According to r2SCAN meta-GGA, Pt5PdCo6 (No. 71) ((001)-plane biaxial strain: +2.4%) has an atomic volume of 13.5 Å^3/atom.
According to GGA-PBEsol, Lu3NbO7 (No. 63) (remark: without LO-TO splitting) has an ω_max(Γ) of 910 cm^-1.
According to DFT-LDA, MoS2 (No. 187) (+3% equibiaxial strain in (0001), other strain components zero) has a theoretical minimum direct band gap of 1.447 eV.
At the optB88-vdW level, rock-salt SrO (Fm-3m) shows an elastic-constant Debye temperature TD of 452.6 K. Experiment gives it a Debye temperature of 437.8 K (rock salt, 298 K, from elastic constants, Hill average of single-crystal elastic constants, ultrasonic pulse).
According to r2SCAN meta-GGA, Y3Ir (No. 63) (pressure: 6 GPa) has an atomic volume of 24.9 Å^3/atom.
According to GGA-PBEsol, CdCN2 (No. 122) has a static dielectric constant κ of 7.0.
According to evGW0@r2SCAN, Se2I (No. 12) has a theoretical minimum direct band gap of 1.461 eV.
According to r2SCAN+SOC, Zn2RhAl3 (No. 166) (pressure: 10 GPa) has an atomic volume of 14.2 Å^3/atom.
According to DFT-LDA, Pd5Li2Sb (I4/mmm) (on the lattice of Pd5Cu2Sb) has a DOS within ~0.2 eV of EF of 0.390 states/eV per atom.
According to GGA-PBEsol, CaSiF6 (No. 148) has a ΔEf of -3.49 eV atom⁻¹. In experiments on CaSiF6 (tetragonal), the formation enthalpy is -2824 kJ/mol (298.15 K).
At the r2SCAN meta-GGA level, Al3BAs3Sb (No. 38) shows a density ρ of 4.157 g cm⁻³, a mean nearest-neighbour (NN) spacing of 2.306 Å, a lattice parameter a of 3.937 Å, a lattice parameter b of 7.895 Å, a unit cell dimension c of 11.27 Å and a mean first-shell distance at the As site of 2.322 Å.
According to r2SCAN meta-GGA, MgAu2Ga (P63/mmc) (+0.5% biaxial strain in the (11-20) plane) has a lattice parameter a of 4.389 Å, a unit cell dimension c of 8.743 Å, a density ρ of 11.17 g cm⁻³, a mean nearest-neighbour (NN) spacing of 2.704 Å, a minimum first-shell coordination distance d_min of Ga of 2.644 Å and a longest Ga–neighbour distance in the first coordination sphere of 2.660 Å. Experimentally, unstrained MgAu2Ga (P63/mmc) has a = 4.402, c = 8.54 Å (297 K, diffraction).
At the GGA-PBEsol level, FeSbO4 (No. 5) shows an atomic volume of 21.6 Å^3/atom.
According to OFR2, Pt3Ge (No. 140) (pressure: 9 GPa) (remark: doubtful: the average over energy may be far from the value at the Fermi level itself, and can even change the other way) has a DOS within ~0.2 eV of EF of 0.241 states/eV per atom.
At the r2SCAN meta-GGA level, BiNiO3 (No. 160) shows a ΔEf of -1.14 eV atom⁻¹.
At the HSE06 hybrid DFT level, Pd4Cu3Sn2 (No. 12) ((100)-plane biaxial strain: +2%) shows an atomic volume of 15.5 Å^3/atom.
According to PET-OMat-S (machine-learned potential), Cd2HgS2Te (Cm) (remark: without LO-TO splitting) has an ω_max(Γ) of 261 cm^-1.
At the r2SCAN meta-GGA level, Ba2SrZr2TiO9 (No. 164) shows a ΔEf of -3.57 eV atom⁻¹.
At the r2SCAN+rVV10 level, MnRhCl6 (C2) (spins up-up-down) shows a largest single-site spin moment (m_max) of 3.849 μB and an E − E(FM start) of 0.723 meV per Mn atom.
According to LAK, ZrTi2PdSi4 (No. 6) ((010)-plane biaxial strain: +2.4%) has a DOS within ~0.2 eV of EF of 0.415 states/eV per atom.
According to GGA-PBEsol, Ni ((110)-plane biaxial strain: +1%) has a density ρ of 9.279 g cm⁻³, a mean nearest-neighbour (NN) spacing of 2.431 Å, a minimum first-shell coordination distance d_min of Ni of 2.431 Å, a longest Ni–neighbour distance in the first coordination sphere of 2.472 Å and a strain perpendicular to the (110) plane of -0.682 %. In experiments on unstrained Ni (cubic, Fm-3m), the density is 8.9 g/cm³ (293 K).
At the PET-OMat-S (machine-learned potential) level, Ti2Cu6B (No. 225) shows a ΔEf of 0.11 eV atom⁻¹.
According to HSE03, TaCoIrNi (No. 47) has a magnetic moment per atom of 0.27 μB/atom.
According to HSE06 hybrid DFT, Cu2Sb-type MnAlGe (No. 129) (+1% axial strain in the [100] direction) (remark: doubtful) has an atomic volume of 16.7 Å^3/atom. Experiment gives unstrained MnAlGe (P4/nmm) a volume of 15.15 Å³/atom (diffraction).